Simulation summary

GLLB-SC gives cubic nitrogen(IV) oxide [Im-3] (under 4 GPa pressure) a theoretical direct band gap of 4.485 eV.
DFT-r2SCAN gives hexagonal CaBi [P63/mmc] (ε_biax = -1.6% in the (0001) plane) a V/N of 34 Å3/atom.
DFT-HSE06 gives chalcopyrite silver indium ditelluride (ε_biax = -1.6% in the (100) plane) a theoretical bandgap energy of 1.0 eV. In the lab, unstrained AgInTe2 (chalcopyrite, I-42d) shows a band gap of 0.96 eV.
PET-OMat-S (machine-learned potential) gives tetragonal LiCuSc2Se4 [I-42m] a stiffness matrix element C44 of 12.44 GPa, a Poisson's ratio (Hill) of 0.392, a longitudinal wave velocity of the polycrystalline aggregate of 3.854 km/s, a polycrystalline transverse sound velocity of 1.625 km/s and a θD from the mean sound velocity of 185.6 K.
DFT-PBEsol gives AlBN2 [R3m] (+3% biaxial strain in the (0001) plane, other dimensions held) a theoretical bandgap energy of 3.1 eV.
r2SCANh predicts that orthorhombic YAgSSe [Cmm2] (+2.25% strain applied along the [010] axis) has a theoretical direct band gap of 1.865 eV.
r2SCAN+D3(BJ) gives 2H-aluminium nitride ([0001]–[11-20] shear strain: +3.38%) a total energy per atom referenced to zero strain of 4.553 meV atom⁻¹ and a shear stress of 4.185 GPa.
DFT-PBEsol gives tetragonal Tl4SbAsBi2 [I-4] a ΔEf of 0.2 eV atom⁻¹.
PET-OMat-S (machine-learned potential) gives triclinic germanium oxide [P1] a V/N of 20 Å3/atom. When GeO2 (P42/mnm) is measured, the volume is 9.21 Å³/atom (diffraction).
mBJ predicts that Cd2Mg3ZnTe6 [P1] has a theoretical bandgap energy of 2.5 eV.
vdW-DF predicts that monoclinic TaBiO5 [C2/c] has a theoretical bandgap energy of 0.6 eV.
vdW-DF2 predicts that rock-salt tin antimonide [Fm-3m] has a D(E) averaged from about 0.4 eV below to about 0.4 eV above EF of 0.613 states/eV per atom.
DFT-PBEsol predicts that SrPtPdGa2 [I-4m2] has a lowest zone-center optical phonon frequency (negative if imaginary) of 93.45 cm⁻¹.
MS2 gives SnGeSi4 [I-4m2] (-2.25% biaxial strain in the (001) plane) a total energy per atom referenced to zero strain of 12.23 meV atom⁻¹ and a mean in-plane stress σ∥ (positive = tensile) of -3.874 GPa.
PET-OMat-S (machine-learned potential) predicts that rhombohedral GeSb2Se2Te2 [R-3m] (ε_biax = -2% in the (10-10) plane) has a total energy per atom referenced to zero strain of 4.219 meV atom⁻¹ and a mean in-plane stress σ∥ (positive = tensile) of -1.201 GPa.
r2SCAN+rVV10 gives monoclinic bismuth tribromide [C2/m] (remark: without LO-TO splitting) a highest Γ-point phonon frequency of 168 cm⁻¹.
DFT-r2SCAN gives Mn4Ru2AlGa5 [I4mm] (remark: not the ground state) a D(E) averaged from about 0.4 eV below to about 0.4 eV above EF of 0.514 states/eV per atom, a spin polarization near the Fermi level of -42.52 %, a highest zone-center phonon frequency of the computed cell of 319.2 cm⁻¹ and a largest on-site spin moment of 3.641 μ_B.
MS2 predicts that InO [I4/mmm] has a V/N of 18 Å3/atom.
DFT-r2SCAN predicts that Z-phase TaCrN has a density of 12.40 g cm⁻³, a nearest-neighbor distance averaged over all atoms of 2.099 Å, a unit-cell parameter a of 2.996 Å, a lattice parameter c of 7.371 Å and a mean bond length between the Ta site and its 5 nearest neighbours of 2.181 Å.
DFT-HSE06 predicts that MgCd2S3 [P-3m1] (-1.5% biaxial strain in the (0001) plane) has a theoretical bandgap energy of 1.8 eV.
DFT (LDA) gives rhombohedral Cu2GeCl6 [R-3] an incompressibility of 32 GPa.
HLE16 gives monoclinic RbC2O2 [C2/m] a mean clamped-ion dielectric constant of 2.269 and a polarization-averaged long-wavelength refractive index of 1.506.
DFT-HSE06 predicts that rock-salt lead(II) telluride (+1.5% strain applied along the [110] axis) has a theoretical bandgap energy of 1.1 eV. Experimentally, unstrained PbTe (rock salt, Fm-3m) has a band gap of 0.19 eV (4 K, earlier experiment).
DFT-PBEsol predicts that Pt3Pd6Tl2Cd [C2/m] has a D(E) averaged from about 0.4 eV below to about 0.4 eV above EF of 0.831 states/eV per atom, a VRH shear modulus G of 42.85 GPa, an isotropic Young's modulus in the Voigt–Reuss–Hill (VRH) scheme of 119.2 GPa, a highest zone-center phonon frequency of the computed cell of 193.3 cm⁻¹, a Poisson's ratio (Hill) of 0.391 and a longitudinal wave velocity of the polycrystalline aggregate of 3.983 km/s.
DFT-r2SCAN predicts that cubic IrLiIn2 [Fm-3m] has an EPC constant λ of 0.409 and a mean free path le of conduction electrons at room temperature of 11.59 nm.
optPBE-vdW predicts that Ti2CuGe [P4/mmm] has a D(E) averaged from about 0.2 eV below to about 0.2 eV above EF of 1.019 states/eV per atom and a Fermi-surface average of vF of 2.525 10⁵ m/s.
DFT-r2SCAN gives trigonal InGaAlAs3 [P3m1] a lowest zone-center optical phonon frequency (negative if imaginary) of 47.81 cm⁻¹, an average κL at room temperature of 21.36 W/m-K, a 300 K lattice thermal conductivity (LTC) transverse to the c axis of 23.80 W/m-K, a lattice contribution to the c-axis thermal conductivity at room temperature of 16.49 W/m-K and an average κL at room temperature (isotopically pure) of 21.52 W/m-K.
PET-OMAD-S (machine-learned potential) predicts that tetragonal BaSn2S3 [I4/mmm] has a lowest zone-center optical phonon frequency (negative if imaginary) of -96.18 cm⁻¹.
DFT-HSE06 gives trigonal CSi3 [P-3m1] a lowest zone-center optical phonon frequency (negative if imaginary) of 85.16 cm⁻¹.
PET-OMat-S+D3(BJ) (machine-learned potential) predicts that InGaAl2Sb4 [P-42m] has an incompressibility of 48 GPa.
DFT (LDA) gives triclinic PdPtSn2S8 [P-1] (remark: doubtful: the gap is so narrow that the bands may be inverted) a hole effective mass (harmonic mean over directions) of 0.354 m₀.
LAK gives hexagonal TiAg3 [P63/mmc] a D(E) averaged from about 0.4 eV below to about 0.4 eV above EF of 0.778 states/eV per atom, a spin polarization near the Fermi level of 33.70 % and a largest on-site spin moment of 1.174 μ_B.